When 4H-plumbous iodide (P6_3mc) is calculated with PBE+D3(BJ), the volume per atom is 42.0 Å^3/atom. Measurements on it find a volume of 41.84 Å³/atom (diffraction). We ran DFT (r2SCAN) on tin ditelluride(001) (Pa-3) (film thickness 3.7 Å) and found that its mean density of states in a window of roughly ±0.2 eV centred on E_F is 0.127 states/eV per atom.